Calculated properties

We ran HSE on tetragonal ScFeGe (P4/nmm) and found that its N(E) within ~0.4 eV of E_F is 0.345 states/eV per atom, its electron spin polarization in an energy window around E_F is -43.67 % and its maximum atom-resolved spin moment is 2.987 μB. Experimentally, ScFeGe (P-62m) has an ordered moment of 0.53 μB (for Fe, at 4 K, by neutron diffraction, on a single crystal). When cubic Cu₇In (Fm3̄m) is calculated with HSE03, the N(E) within ~0.4 eV of E_F is 0.196 states/eV per atom. We ran r²SCAN on ScZrSnC (P-3m1) and found that its N(E) within ~0.4 eV of E_F is 0.371 states/eV per atom. When Lu incorporated on the Y sublattice (LuY) (15-fold site) in hexagonal Y₅Sn₃ (P6₃/mcm) (sublattice concentration 1/20) is calculated with BEEF-vdW, the N(E) within ~0.4 eV of E_F is 0.693 states/eV per atom. We ran r²SCAN on a neutral Cu-on-Al antisite (8-fold site) in ScTiCu4Al2 (P4/mmm) (32-atom cell) and found that its N(E) within ~0.4 eV of E_F is 0.350 states/eV per atom. We ran r2SCAN+SOC on Sb substituting for In (site 1 of 2) in In3Ga2Te5 (C2/m) (16.7% Sb) and found that its N(E) within ~0.4 eV of E_F is 0.394 states/eV per atom. When a neutral Zn-on-Ag antisite defect (ZnAg) (site 1 of 5) in tetragonal Ag₁₂Zn₃Ga (P4/mmm) (supercell of 32 atoms) is calculated with r²SCAN, the N(E) within ~0.4 eV of E_F is 0.296 states/eV per atom. We ran HSE12s on Ta substituting for Mo in WMoSi2 (P4mm) (1 in 8) and found that its N(E) within ~0.4 eV of E_F is 0.255 states/eV per atom.